As measured, RuSb2 (Pnnm) has a volume of 21.05 Å³/atom (diffraction). When marcasite-type RuSb2 (Pnnm) is calculated with PBE, the average volume per atom is 21.8 Å³/atom. We ran SevenNet-0 (machine-learned potential) on Li2NbO6Ta (R3, No. 146) (superlattice with 2/2 periodicity) and found that its average volume per atom is 11.0 Å³/atom. When AlFe4Zr (Pmma, No. 51) (superlattice with 2/2 periodicity) is calculated with EAM (force field), the average volume per atom is 13.6 Å³/atom. When GaInPSb (P3m1, No. 156) is calculated with PBE, the average volume per atom is 28.6 Å³/atom. We ran PET-OMat-S (machine-learned potential) on Li2Rb2SSe (P21/m, No. 11) (superlattice with 2/2 periodicity) and found that its average volume per atom is 25.7 Å³/atom. We ran LDA on MgZnSe2 (Pmc21) (1 + 1 superlattice) and found that its average volume per atom is 23.4 Å³/atom. We ran SevenNet-l3i5 (machine-learned potential) on MgO3Sn (Cm, No. 8) and found that its average volume per atom is 11.6 Å³/atom. When chalcopyrite Sb2SnZn is calculated with PBEsol, the average volume per atom is 31.1 Å³/atom.